Calculated properties

## rhombohedral Mg3Al2O6 (magnesium aluminum oxide) (R3m), at 8 GPa
PBE+D3 results
average volume per atom: 10.2 A^3/atom

## pyrochlore La2Ti2O7 (Fd-3m), +1% uniaxial strain along [110]
DFT-PBEsol results
energy difference ΔE with respect to the unstrained lattice: 0.924 meV atom⁻¹
σ_uniaxial (tensile > 0): 2.379 GPa

## trigonal AlAsIn2P2 (P3m1)
DFT-PBE results
calculated Eg^dir: 0.494 eV

## B31 NiSi, (001) in-plane biaxial strain of +3%
GFN1-xTB (tight binding) results
remark: doubtful: it relaxed to a cell whose proportions differ from the given one's by over 8%
energy difference ΔE with respect to the unstrained lattice: 8.016 meV atom⁻¹
average in-plane stress (tensile positive): 3.299 GPa

## rhombohedral CdO3P (R3), uniaxial ε_[0001] = +2.4%, ε⊥ = 0
DFT-PBEsol results
remark: doubtful
average electron effective mass: 1.64 m_0

## tetragonal intermetallic TiTaMoCo9 (P4mm)
DFT-PBEsol results
cell parameter a: 3.551 Å
lattice constant c: 10.64 Å
D_calc: 10.59 g/cc
average distance from each atom to its closest neighbor: 2.483 Å

## D022-TiGa3 (I4/mmm), +0.8% biaxial strain in the (100) plane
DFT-PBEsol results
remark: doubtful
average in-plane stress (tensile positive): 1.591 GPa

## trigonal Ga4SeTe3 (P3m1)
PET-OMAD-S+D3(BJ) (machine-learned potential) results
bulk modulus K: 36 GPa

## orthorhombic MgSnH3 (magnesium tin hydride) (Cmcm), at 4 GPa
DFT-PBEsol results
maximum first-shell Sn–neighbour separation r_max: 2.434 Å
volumetric change: -8.292 %

## AuInSe2 (P3m1)
MACE-MPA-0 (machine-learned potential) results
Hill-averaged shear modulus GH: 4.35 GPa
isotropic Young's modulus in the Voigt–Reuss–Hill (VRH) scheme: 12.41 GPa
second-order elastic constant C11: 65.41 GPa
second-order elastic constant C12: 51.43 GPa
second-order elastic constant C13: 11.56 GPa
second-order elastic constant C33: 27.60 GPa

## bulk Janus 3R-MoSSe
GFN1-xTB (tight binding) results
remark: doubtful: it relaxed to a cell whose proportions differ from the given one's by over 8%
second-order elastic constant C33: 80.37 GPa
second-order elastic constant C44: 11.66 GPa
ν_VRH: 0.262

## orthorhombic Ba3HfO9SnZr (Amm2)
DFT-PBE results
average electron effective mass: 0.56 m_0

## tetragonal BaPbZr2O6 (barium lead zirconium oxide) (P4/mmm), uniaxial strain ε = -3% along [110]
DFT (LDA) results
average electron effective mass: 0.46 m_0

## rhombohedral BN2Sb (R3m), at the lattice parameters of AlBN2
vdW-DF-C09 results
D(E) averaged from about 0.2 eV below to about 0.2 eV above EF: 0.140 states/eV per atom

## TiSiO4 (Cmmm)
PBEsol+U results
average volume per atom: 9.1 A^3/atom

## rhombohedral SrNiMn3O8 (strontium nickel manganese oxide) (R-3m)
DFT-r2SCAN results
magnetic moment: 0.85 μB per atom

## hexagonal PtVSi (platinum vanadium silicide) (P6_3/mmc), (0001) in-plane biaxial strain of -0.75%
DFT-PBEsol results
D(E) averaged from about 0.2 eV below to about 0.2 eV above EF: 0.917 states/eV per atom
DOS spin polarization near EF: 9.62 %
maximum site-projected spin moment: 0.346 μB
energy difference ΔE with respect to the unstrained lattice: 2.331 meV atom⁻¹
average in-plane stress (tensile positive): -3.590 GPa

## AlB5N3P3 (C2)
PET-OMat-S+D3(BJ) (machine-learned potential) results
remark: without LO-TO splitting
top zone-centre optical mode: 1273 cm-1

## hexagonal C2SiTa (P6_3mc), ordered P3m1 structure with 50% unlike-atom pairs
DFT-PBE results
D_calc: 7.779 g/cc
average distance from each atom to its closest neighbor: 1.969 Å

## FeSi-type OsSi
DFT (LDA) results
average volume per atom: 13.2 A^3/atom
expt.: volume = 13.22 Å³/atom (diffraction)

## CaIrO3-type Ga2O3 (Cmcm)
GFN1-xTB (tight binding) results
average volume per atom: 10.3 A^3/atom
expt.: Ga2O3 (C2/m): volume = 10.44 Å³/atom (273 K, diffraction)

## rhombohedral NaLiNb2O6 (sodium lithium niobium oxide) (R3)
DFT-PBE results
remark: without LO-TO splitting
top zone-centre optical mode: 873 cm-1

## rhombohedral intermetallic TaNbMn2Ru4 (R-3m), (0001) in-plane biaxial strain of -3%
DFT-PBEsol results
magnetic moment: 1.01 μB per atom

## monoclinic NbS7SeW3 (Pm)
LAK results
remark: doubtful
D(E) averaged from about 0.4 eV below to about 0.4 eV above EF: 0.215 states/eV per atom

## monoclinic HfTa3Cr2C6 (hafnium tantalum chromium carbide) (C2), spins antiparallel between neighbouring (001) planes
DFT-r2SCAN results
D(E) averaged from about 0.4 eV below to about 0.4 eV above EF: 0.253 states/eV per atom
maximum site-projected spin moment: 2.449 μB

## alpha-cristobalite GeO2, (110) in-plane biaxial strain of +0.8%
DFT-PBEsol results
cell parameter a: 4.988 Å
lattice constant c: 7.243 Å
D_calc: 3.857 g/cc
average distance from each atom to its closest neighbor: 1.753 Å
minimum first-shell coordination distance d_min of O: 1.753 Å
maximum first-shell O–neighbour separation r_max: 1.756 Å
expt.: unstrained GeO2 (rutile structure, P42/mnm): density = 6.279 g/cm³ (298 K); unstrained GeO2 (α-cristobalite type, P41212): a = 4.99, c = 7.06 Å

## tetragonal intermetallic ZrTa2 (I4/mmm), uniaxial strain ε = -3% along [001]
EAM (force field) results
average volume per atom: 19.2 A^3/atom

## tetragonal InGaAl2Sb4 (indium gallium aluminum antimonide) (P-4m2), uniaxial strain ε = +1% along [110]
HSE06@PBE results
calculated electronic band gap: 0.87 eV

## hexagonal MoN (molybdenum nitride) (P6_3/mmc), uniaxial strain ε = +1.6% along [0001]
DFT-r2SCAN results
energy difference ΔE with respect to the unstrained lattice: 5.016 meV atom⁻¹
σ_uniaxial (tensile > 0): 10.03 GPa

## rhombohedral intermetallic RhCo (R-3m)
DFT-PBE results
magnetic moment: 1.15 μB per atom

## wurtzite SeZn
PBE+D3(BJ) results
bulk modulus K: 63 GPa
expt.: SeZn (F-43m): bulk modulus = 62.4 GPa

## rhombohedral NaO3P (R-3c), (0001) in-plane biaxial strain of -3%
DFT-r2SCAN results
strain along the (0001) plane normal: 2.592 %